compound	symmetry	functional	remark	volume [Å³ per atom]	observed
S2Se2SnTi	C2/m, #12	r2SCAN+D3(BJ)	-	23.2	-
Mg2Y3In	P-3m1	DFT-r2SCAN	-	27.0	-
CdHg3BeSTe4	Pm	DFT-r2SCAN	-	30.8	-
Al5P2Sb3	Imm2, #44	MACE-MPA-0 (machine-learned potential)	-	25.7	-
Ti5Se4	I4/m	DFT-r2SCAN	-	18.2	-
IrKS2	R-3m, #166	MACE-MPA-0 (machine-learned potential)	-	20.8	-
Mo4Se10Ta	P1, #1	r2SCAN+D3(BJ)	-	20.6	-
BaP2RhRu	I-4m2, #119	DFT-HSE06	-	19.6	-
Ge5Si3	Cm, #8	PET-OMat-S (machine-learned potential)	-	22.4	-
Ag5Pt	P4/mmm, #123	EAM (force field)	-	16.4	-
AlCo2Fe	I4/mmm, #139	r2SCAN+rVV10	-	11.2	-
MoNbS3Se	P1, #1	GFN1-xTB (tight binding)	-	16.9	-
BeSe3Te2Zn4	Imm2, #44	DFT-PBEsol	-	23.3	-
2H-gallium(II) sulfide	-	PET-OMat-S+D3(BJ) (machine-learned potential)	-	21.3	volume = 21.57 Å³/atom (diffraction)
Cl8Hf3Zr	Cm, #8	MACE-MPA-0+D3(BJ) (machine-learned potential)	doubtful: it relaxed to a cell whose proportions differ from the given one's by over 8%	22.7	-
C7Hf4Ta3	C2/m, #12	rev-vdW-DF2	-	11.7	-
Ti4InN2S	Amm2	DFT-r2SCAN	-	13.3	-
Pt2SSe	P42, #77	DFT-HSE06	-	18.4	-
SrCrO4	Imma	DFT-r2SCAN	-	15.1	SrCrO4 (P21/c): volume = 14.26 Å³/atom (diffraction)
AlGa4Sb5	I-4m2, #119	DFT-r2SCAN	-	29.0	-
S6SeTeW4	Pm, #6	MACE-MPA-0+D3(BJ) (machine-learned potential)	-	18.9	-
GaVO4	P2/c	DFT-HSE06	-	9.6	-
In3SbTe6	Pm, #6	DFT (LDA)	-	30.0	-
Ag2AlInSc4	R-3m, #166	DFT-PBEsol	-	20.0	-
CdSTe2Zn2	C222, #21	DFT-r2SCAN	-	24.7	-
Pt8Ta	I4/mmm, #139	DFT-PBEsol	-	15.2	-
GaInO4Pb	Imma, #74	DFT-r2SCAN	-	13.8	-
Br2CaH2O2Pb	Cm, #8	DFT-r2SCAN	-	18.4	-
L12 Tl3Yb	-	DFT-PBEsol	-	26.0	-
V6CoPd	Pm-3	DFT-PBEsol	-	12.7	-
AsNi2	Fm-3m, #225	r2SCAN+rVV10	-	13.1	-
CSi4Sn3	Pmm2, #25	DFT-r2SCAN	-	22.0	-